Simulation summary

GeSb2SeTe3 in R3m; rev-vdW-DF2; V/N: 29.9 Å³ per atom
Y3AlIn2N6 in P3m1; GGA-PBEsol; V/N: 15.7 Å³ per atom
TiO2-II; MACE-MPA-0 (machine-learned potential); V/N: 10.6 Å³ per atom [observed: TiO2 (P42/mnm): volume = 10.39 Å³/atom (diffraction)]
Mo2S3Te in Cm; PET-OMat-S+D3(BJ) (machine-learned potential); V/N: 19.2 Å³ per atom
ScTaPbGe3 in C2; GGA-PBE; V/N: 19.2 Å³ per atom
Cu2SeSO8 in Amm2; MACE-MPA-0 (machine-learned potential); V/N: 12.5 Å³ per atom
La2ScAlO6 in R-3; DFT-LDA; V/N: 11.6 Å³ per atom
CuFe in R-3m; EAM (force field); V/N: 11.8 Å³ per atom